compound & space group & system & method & atomic volume [Å³ per atom] & experimental value \\
\hline
CNbSiZr & No. 186 & - & r2SCAN+SOC & 15 & - \\
L10 NiPd & - & - & optB88-vdW & 13 & - \\
AsBr2Cl4NaRb2 & No. 139 & - & DFT-PBEsol & 29 & - \\
AsB2P & No. 26 & under biaxial strain of +2.4% in the (001) plane & hybrid DFT (HSE06) & 13 & - \\
AuNbTaTi & No. 99 & - & hybrid DFT (HSE06) & 17 & - \\
Ag4SSe3Sn2Te2 & No. 1 & - & optPBE-vdW & 30 & - \\
BaPdInGa & R3m & - & hybrid DFT (HSE06) & 27 & - \\
BrCs4IO & No. 107 & - & optB88-vdW & 43 & - \\
Ag2BGaO4 & No. 82 & under biaxial strain of -0.75% in the (001) plane & DFT-PBEsol & 11 & - \\
Al2Ga2N5Sc & No. 160 & - & PET-OMat-S (machine-learned potential) & 12 & - \\
In4NiPd & No. 123 & - & DFT (LDA) & 20 & - \\
hexagonal perovskite cesium magnesium trichloride & - & - & PET-OMat-S (machine-learned potential) & 30 & - \\
α-silver gallium oxide & - & - & DFT-PBEsol & 12 & AgGaO2 (Pna21): volume 13.59 Å³/atom (293 K, diffraction) \\
stannite Cu2CdSiTe4 & I-42m & -1% uniaxial strain along [100] & hybrid DFT (HSE06) & 28 & - \\
Ba4PoTe3 & No. 221 & - & optPBE-vdW & 45 & - \\
Ag2Cu & No. 129 & - & PET-MAD-S 1.6 (machine-learned potential) & 15 & - \\
CoHfNiSi3 & No. 160 & at 8 gigapascals & PET-OMat-S (machine-learned potential) & 14 & - \\
ZnTiN2 (zinc titanium nitride) & No. 122 & - & DFT-PBEsol & 12 & - \\
orthorhombic lanthanum tantalate & - & under biaxial strain of -3% in the (100) plane & DFT (r2SCAN) & 13 & unstrained LaTaO4 (Cmc21): volume 13.72 Å³/atom (diffraction) \\
TiV2Ga3 & Cmmm & +2.4% uniaxial strain along [010] & DFT (r2SCAN) & 14 & - \\
AgGeLiTe4Zn & No. 82 & - & MACE-MPA-0 (machine-learned potential) & 31 & - \\
Ca4NiPt3Ga2 & Cm & - & DFT (r2SCAN) & 21 & - \\
GaHRbSb & No. 156 & - & DFT-PBEsol & 26 & - \\
Pb4SiGe3 & R3m & - & optB88-vdW & 31 & - \\